orthorhombic AsZn by DFT (r2SCAN) (remark: without LO-TO splitting) → highest zone-center phonon 260 cm-1
rucklidgeite (Bi2PbTe4) by r2SCAN+rVV10 (remark: without LO-TO splitting) → highest zone-center phonon 143 cm-1
F3NbO in Cmcm, No. 63 by r2SCAN+rVV10 (remark: without LO-TO splitting) → highest zone-center phonon 950 cm-1
Sr3Cu2O5 in Immm by DFT (r2SCAN) (remark: without LO-TO splitting) → highest zone-center phonon 524 cm-1
SrZrSi2O7 in P21/c by DFT (r2SCAN) (remark: without LO-TO splitting) → highest zone-center phonon 1106 cm-1
ordered W0.5Mo0.5Se2 in P-6m2, No. 187 by r2SCAN+rVV10 (remark: without LO-TO splitting) → highest zone-center phonon 354 cm-1
ClEu2H3 in P-3m1, No. 164 by DFT (r2SCAN) (remark: without LO-TO splitting) → highest zone-center phonon 1073 cm-1
BiScS2 in R-3m by DFT (r2SCAN) (remark: has imaginary modes; without LO-TO splitting) → highest zone-center phonon 344 cm-1
Ba3Se4I2 in C2/c by r2SCAN+rVV10 (remark: without LO-TO splitting) → highest zone-center phonon 262 cm-1
SbSe2 in C2/m, No. 12 by r2SCAN+rVV10 (remark: without LO-TO splitting) → highest zone-center phonon 264 cm-1
SeTeW in P-6m2, No. 187 by r2SCAN+rVV10 (remark: without LO-TO splitting) → highest zone-center phonon 297 cm-1
Ho2HgO4 in C2/m by DFT (r2SCAN) (remark: without LO-TO splitting) → highest zone-center phonon 681 cm-1
C2H13B11KNO in C2/m by r2SCAN+rVV10 (remark: without LO-TO splitting) → highest zone-center phonon 3173 cm-1
NaSiBO4 in P63 by DFT (r2SCAN) (remark: without LO-TO splitting) → highest zone-center phonon 1127 cm-1
Fe2TiSi in Fm-3m by DFT (r2SCAN) (remark: without LO-TO splitting) → highest zone-center phonon 354 cm-1
CuZn2F6 in P21/c by DFT (r2SCAN) (remark: without LO-TO splitting) → highest zone-center phonon 519 cm-1
BaO3Sn2 in C2/c, No. 15 by DFT (r2SCAN) (remark: without LO-TO splitting) → highest zone-center phonon 635 cm-1
triplite CuFLiO4S by DFT (r2SCAN) (remark: without LO-TO splitting) → highest zone-center phonon 1259 cm-1
Bi2NiO8Te in Cmmm, No. 65 by r2SCAN+U (remark: has imaginary modes; without LO-TO splitting) → highest zone-center phonon 668 cm-1
Ba3ZrS5 in I4/mcm by r2SCAN+rVV10 (remark: has imaginary modes; without LO-TO splitting) → highest zone-center phonon 417 cm-1
Al2CaS4 in Cccm, No. 66 by DFT (r2SCAN) (remark: without LO-TO splitting) → highest zone-center phonon 525 cm-1
Cr2S8TlV3 in Cm, No. 8 by DFT (r2SCAN) (remark: has imaginary modes; without LO-TO splitting) → highest zone-center phonon 402 cm-1
K3NbS4 in Pnma, No. 62 by r2SCAN+rVV10 (remark: without LO-TO splitting) → highest zone-center phonon 464 cm-1
CaSnTe2 in P4/mmm, No. 123 by r2SCAN+rVV10 (remark: has imaginary modes; without LO-TO splitting) → highest zone-center phonon 171 cm-1
Au2SbS2 in C2/m by r2SCAN+rVV10 (remark: without LO-TO splitting) → highest zone-center phonon 360 cm-1
AgBi3S5 in C2/m by DFT (r2SCAN) (remark: without LO-TO splitting) → highest zone-center phonon 306 cm-1
meyerhofferite (CaB3O3(OH)5·H2O) by r2SCAN+rVV10 (remark: without LO-TO splitting) → highest zone-center phonon 3748 cm-1
BaO8Si3Zn in P-1, No. 2 by DFT (r2SCAN) (remark: without LO-TO splitting) → highest zone-center phonon 1120 cm-1
double perovskite ErMoO6Sr2 by r2SCAN+U (remark: without LO-TO splitting) → highest zone-center phonon 790 cm-1
zircon-type O4ScV by DFT (r2SCAN) (remark: without LO-TO splitting) → highest zone-center phonon 939 cm-1 [expt.: highest zone-centre phonon 914.2 cm⁻¹ (powder, Raman)]
S4Ta3 in P63/m, No. 176 by DFT (r2SCAN) (remark: without LO-TO splitting) → highest zone-center phonon 393 cm-1
AgPdInF6 in P42nm by DFT (r2SCAN) (remark: has imaginary modes; without LO-TO splitting) → highest zone-center phonon 511 cm-1